Computed values

Crystal & Space group & experiment & Method & Remark & Total magnetic moment per atom [μB/atom] \\
\hline
W7Ti8 & P4_2/mnm & - & r²SCAN & - & 0.00 \\
Be3Co & I4/mmm & - & r²SCAN+rVV10 & - & 0.25 \\
MgSnP2 & I-42d & - & r²SCAN & - & 0.00 \\
Sc2TeS & R3m & - & r²SCAN & - & 0.00 \\
ordered Ta2Ga0.5Al0.5C & P-6m2 & - & r²SCAN & - & 0.00 \\
GaCa3As3 & Pnma & - & r²SCAN & - & 0.00 \\
Hf3Sc & P6_3/mmc & - & r²SCAN & - & 0.00 \\
In2CdGeN4 & Pmn2_1 & - & r²SCAN & - & 0.00 \\
Cu13Ag7 & P1 & - & r²SCAN & - & 0.00 \\
Rh2PrGe2 & I4/mmm & - & r²SCAN & 4f moments left out & 0.00 \\
Ga2Ta5Si & I4/mcm & - & r²SCAN & - & 0.00 \\
Ge3Te2Se & P-3m1 & - & r²SCAN+rVV10 & - & 0.00 \\
CaNaSi2 & Cmcm & - & r²SCAN & - & 0.00 \\
Ga2Ti6O & P-3m1 & - & r²SCAN & - & 0.00 \\
Y3Ba4F17 & P1 & - & r²SCAN & - & 0.00 \\
B2 CoTi & - & - & r²SCAN & - & 0.45 \\
silicon monoselenide (SiSe) & Pnma & - & r²SCAN+rVV10 & - & 0.00 \\
SnZn2S4 & I-4 & - & r²SCAN & - & 0.00 \\
Ag2SiTe3 & Imm2 & - & r²SCAN+rVV10 & - & 0.00 \\
niobium tin carbide MAX phase & P6_3/mmc & - & r²SCAN & - & 0.00 \\
Ti7Al & P-6m2 & - & r²SCAN & - & 0.00 \\
Mg4Te3Se & P-4m2 & - & r²SCAN+rVV10 & - & 0.00 \\
Hf2Te & P6_3/mmc & - & r²SCAN & - & 0.00 \\
AlGaZnO4 & Imma & - & r²SCAN & - & 0.00 \\
La4Rh2Au & I-42d & - & r²SCAN & - & 0.00 \\
SnNiCoMn & P4/nmm & SnNiCoMn (F-43m): saturation moment per atom = 1.2 μB (5 K, magnetisation isotherm to 50 kOe) & r²SCAN & - & 1.33 \\
Mg2TaN3 & Cmc21 & - & r²SCAN & - & 0.00 \\
Hf4N3 & R-3m & - & r²SCAN & - & 0.00 \\
ZrSc & P-6m2 & - & r²SCAN & - & 0.14 \\
orthorhombic bismuth niobate & - & - & r²SCAN & - & 0.00 \\
Rh4Co5 & I4/mmm & - & r²SCAN & - & 1.54 \\
cubic perovskite NpBaO3 & - & - & r²SCAN & the magnetic order is undecided & 0.00 \\